First-principles data

DFT (r2SCAN) run on NbTiLaGe2 (I-4m2) finished: elastic modulus c11 = 141 GPa, elastic modulus c12 = 99.9 GPa, elastic modulus c13 = 67.5 GPa, elastic modulus c33 = 190 GPa, elastic modulus c44 = 80.9 GPa, elastic modulus c66 = 65.8 GPa
DFT (r2SCAN) run on GaFe2YC (Cmcm) finished: elastic modulus c11 = 163 GPa, elastic modulus c12 = 94.6 GPa, elastic modulus c13 = 129 GPa, elastic modulus c22 = 205 GPa, elastic modulus c23 = 50.0 GPa, elastic modulus c33 = 227 GPa
DFT (r2SCAN) run on Au2PtRhBa6 (R3) finished: compression modulus = 25 GPa
DFT (r2SCAN) run on Rh3Fe (I4/mmm) finished: cell volume per atom = 13 A^3/atom
DFT (r2SCAN) run on AlTa2C (R3m) finished: modulus of elasticity in shear = 126 GPa, tensile modulus = 315 GPa, Poisson ratio (ν) = 0.25, crystal density = 11.7 g/cm³, incompressibility K = 207 GPa, elastic anisotropy (universal index) = 0.27; vs experiment: AlTa2C (211 MAX phase, P63/mmc): shear modulus 121 GPa, Poisson's ratio 0.2; AlTa2C (MAX phase, P63/mmc): bulk modulus 251 GPa; AlTa2C (P63/mmc): Young's modulus 292 GPa (polycrystal, experiment), density 11.46 g/cm³
hybrid DFT (HSE06) run on CHN5O2 (P21) finished: theoretical band-gap energy = 4.9 eV
r2SCAN+rVV10 run on InSb2Se (R3m) finished: Sb 5p-band center vs. EF (occupied states) = -3.05 eV, electron occupation of the 4p subshell per selenium atom = 4.5, Se 4p-band center vs. EF (occupied states) = -3.11 eV
DFT (r2SCAN) run on IrNiMg4 (P4/mmm) finished: real permittivity ε′ at 633 nm = -2.5, ε2 at 633 nm = 15
DFT (r2SCAN) run on Al3Cu2NiHf2Sc (Amm2) finished: orbital-resolved DOS at EF for Sc 3d (eV⁻¹ per Sc atom) = 0.80, orbital-resolved DOS at EF for Hf 5d (eV⁻¹ per Hf atom) = 0.87, orbital-resolved DOS at EF for Ni 3d (eV⁻¹ per Ni atom) = 0.28, orbital-resolved DOS at EF for Cu 3d (eV⁻¹ per Cu atom) = 0.14, orbital-resolved DOS at EF for Al 3p (eV⁻¹ per Al atom) = 0.33
DFT (r2SCAN) run on AlRu5Zr2Si2 (P4/mbm) finished: Vzz(Zr) = -5.54 ×10²¹ V/m², ηQ(Zr) = 0.01, Zr NQCC (absolute value) = 23.6 MHz, highest-frequency Zr NQR line = 7.07 MHz, Vzz(Al) = 0.96 ×10²¹ V/m², ηQ(Al) = 0.00
DFT (r2SCAN) run on YbLiP4O12 (C2/c) finished: Yb magnetic moment = 0.96 μ_B
DFT (r2SCAN) run on Sc4C2AsS (P-6m2) finished: average atomic basin volume of scandium from Bader analysis = 10.0 Å³, average atomic basin volume of carbon from Bader analysis = 18.1 Å³, average atomic basin volume of arsenic from Bader analysis = 27.3 Å³, average atomic basin volume of sulfur from Bader analysis = 23.3 Å³